formula & symmetry & case & observed & theory & remark & result \\
\hline
Au$_{2}$Mn & I4/mmm, tetragonal & - & saturation moment per atom 1.16 μB (in a saturating field, field-induced ferromagnetic state, above 20 kOe) & GGA-PBEsol & - & magnetic moment per atom 1.33 μ_B/atom \\
willemite-II trisilicon tetranitride & I$\bar{4}$3d, cubic & - & - & revPBE+D3(BJ) & doubtful: it includes the strain energy of another functional's geometry & energy difference ΔE with respect to the P63/m phase 56.01 meV/atom \\
ordered Sn$_{0.375}$Ge$_{0.625}$ & Pm, monoclinic & +1% (001) biaxial strain & - & RPBE & - & near-Fermi-level density of states (DOS, window half-width ≈ 0.2 eV) 0.142 states/eV per atom; strain energy E$_{s}$ 1.636 meV/atom; average of the two in-plane principal stresses (tension taken as positive) 0.878 GPa \\
CrNaK$_{4}$O$_{4}$ & Pmmn, orthorhombic & - & - & r²SCAN & - & magnetic moment per atom 0.30 μ_B/atom \\
rutile molybdenum(IV) oxide & - & - & a = 4.847, c = 2.814 Å (diffraction); MoO2 (P21/c): density 6470 kg/m³ (298 K) & GGA-PBEsol & - & density 6.295 g/cm³; average distance from each atom to its closest neighbor 1.992 angstrom; cell parameter a 4.620 angstrom; unit-cell edge length c 3.162 angstrom; average distance from the Mo site to its 6 nearest neighbors 2.018 angstrom \\
TiSnPb$_{2}$O$_{6}$ & Amm2, orthorhombic & - & - & PW91 & doubtful & hole effective mass (harmonic mean over directions) 0.704 mₑ \\
TaNbMoP3 & Amm2 & - & - & PET-MAD-S 1.6 (machine-learned potential) & - & min. optical phonon freq. at Γ (imag. as negative) 98.49 cm⁻¹ \\
Cu$_{2}$Co & I4/mmm, tetragonal & - & - & WC & - & calculated bandgap 0.00 eV \\
LaMn3In6 & P21/m & - & - & GGA-PBE & - & largest local magnetic moment (spin contribution) 3.310 μ_B \\
PtFeB & Cm, monoclinic & - & - & GGA-PBE & - & enthalpy of formation -0.11 eV atom⁻¹ \\
Cd2TiSiO6 & Fm-3m & - & - & MACE-MPA-0+D3(BJ) (machine-learned potential) & - & atomic volume 10.3 Å^3/atom \\
Ti$_{4}$ZrHfN$_{6}$ & C2, monoclinic & - & - & LAK & - & calculated bandgap 0.00 eV \\
TiZrSr$_{2}$O$_{6}$ & P4/mcc, tetragonal & - & - & GGA-PBEsol & - & conduction-band effective mass 0.79 mₑ \\
rock-salt gadolinium(III) nitride & - & - & GdN (Fm-3m): ordered moment 7 μB (film, 79.4 nm, for Gd, SQUID saturation magnetisation) & r²SCAN+D3(BJ) & - & largest local magnetic moment (spin contribution) 6.790 μ_B \\
ordered Ta$_{0.25}$Nb$_{0.75}$Se$_{2}$ & P3m1, trigonal & - & - & PET-OMat-S (machine-learned potential) & doubtful: it includes the strain energy of another functional's geometry & enthalpy of formation -0.81 eV atom⁻¹ \\
CoPd & P3m1 & +1% biaxial strain in the (11-20) plane & - & MEAM (force field) & - & atomic volume 13.2 Å^3/atom \\
ordered Hf$_{0.5}$Zr$_{0.5}$O$_{2}$ & Pmmn, orthorhombic & - & - & LDA & - & atomic volume 10.7 Å^3/atom \\
Ta$_{8}$C$_{5}$ & R$\bar{3}$m, rhombohedral & +3% [0001] uniaxial strain & - & GGA-PBE & - & near-Fermi-level density of states (DOS, window half-width ≈ 0.4 eV) 0.438 states/eV per atom; strain energy E$_{s}$ 11.55 meV/atom; applied uniaxial stress (σ > 0 for tension) 9.318 GPa \\
K3CrF6 & Fm-3m & - & - & GGA-PBEsol & - & atomic volume 16.5 Å^3/atom \\
GeSi$_{2}$C$_{3}$ & P3m1, trigonal & - & - & GGA-PBEsol & - & atomic volume 11.3 Å^3/atom \\
Mo2Si5C7 & R3m & at 4 GPa & - & rSCAN & - & near-Fermi-level density of states (DOS, window half-width ≈ 0.4 eV) 0.252 states/eV per atom \\
ordered GeSe$_{0.5}$Te$_{0.5}$ & Cm, monoclinic & shear strain of +3.6% between the [100] and [010] directions & - & SevenNet-l3i5 (machine-learned potential) & doubtful: a label or description may not fit the structure that was computed & strain energy E$_{s}$ 0.803 meV/atom; shear stress τ 0.290 GPa \\
AgCoCa$_{2}$ & P4/mmm, tetragonal & - & - & r²SCAN & doubtful: it includes the strain energy of another functional's geometry & enthalpy of formation 0.12 eV atom⁻¹ \\
PbCaHf2O6 & P4/mmm & - & - & r²SCAN & - & calculated E$_{g}$^dir 3.863 eV \\